| Compound | Symmetry | Case | Method | Average volume per atom [A^3/atom] | experiment |
|---|---|---|---|---|---|
| LaY2O3Br3 | Pmmn | - | r2SCAN meta-GGA | 22 | - |
| Ti2WB2P2 | P63/mmc | without spin polarization | r2SCAN meta-GGA | 12 | - |
| Hf5FeTe2 | I4/mcm | - | r²SCAN+rVV10 | 20 | - |
| CaN | C2/m | - | HSE06 hybrid DFT | 18 | - |
| Ra2AcTaO6 | C2/m | - | r²SCANh | 17 | - |
| CrPS | P213 | - | DFT (PBE) | 16 | - |
| SrP2 | P21/c | - | r2SCAN meta-GGA | 25 | - |
| GdNiC2 | Cc | - | r2SCAN meta-GGA | 12 | - |
| Li2YTl | Fm-3m | - | r2SCAN meta-GGA | 20 | - |
| gallium(II) telluride (GaTe) | R3m | - | r²SCAN+D3 | 30 | GaTe (C2/m): volume 29.94 Å³/atom (diffraction) |
| PbLuO2Br | Cmcm | - | r²SCAN+rVV10 | 19 | - |
| cadmium sulphite (CdSO3) | Pnma | - | r2SCAN meta-GGA | 13 | - |
| Zr4GeAsTe4 | P2/m | - | DFT (PBE) | 27 | - |
| NaMgAs | R-3m | - | rev-vdW-DF2 | 23 | NaMgAs (P4/nmm): volume 23.18 Å³/atom (diffraction) |
| Mn2F5 | C2/m | - | r²SCAN+U | 13 | - |
| K2FeF4 | I4/mmm | - | r2SCAN meta-GGA | 16 | - |